Simulation summary

Cd3STe2 (space group Imm2) by HSE06 => theoretical band gap Eg 1.37 eV
U2N3 (space group P-3m1) by r²SCAN => D(E) averaged from about 0.2 eV below to about 0.2 eV above EF 0.492 states/eV per atom, spin polarization around the Fermi energy 100 %, largest local magnetic moment (spin contribution) 1.252 μ_B
bcc Bi by PET-OMat-S (machine-learned potential) => volume 32.5 Å³ per atom; vs expt.: Bi (R-3m): volume 35.07 Å³/atom (78 K, diffraction)
Sc4IrCoNi2 (space group R-3m) by MACE-MPA-0 (machine-learned potential) => C44 53.91 GPa, Poisson's ratio (Voigt–Reuss–Hill average) 0.322, vL (polycrystal) 5.242 km/s, S-wave velocity of the polycrystalline material 2.684 km/s, ΘD (elastic) 355.0 K
VMg2Sb3 (space group Cmcm) by r²SCAN (remark: doubtful: a missing or small moment may come from starting with too little spin, or none) => ΔEf 0.00 eV per atom
ordered Hf0.5Ti0.5Cl3 (space group Fm-3m) by GGA-PBEsol => magnetic moment 0.24 μ_B/atom
Ga3Co4Hf (space group I4/mmm) by GGA-PBEsol => volume 12.3 Å³ per atom
AlInCu2O4 (space group P2/m) by mBJ => electron effective mass 0.66 m_0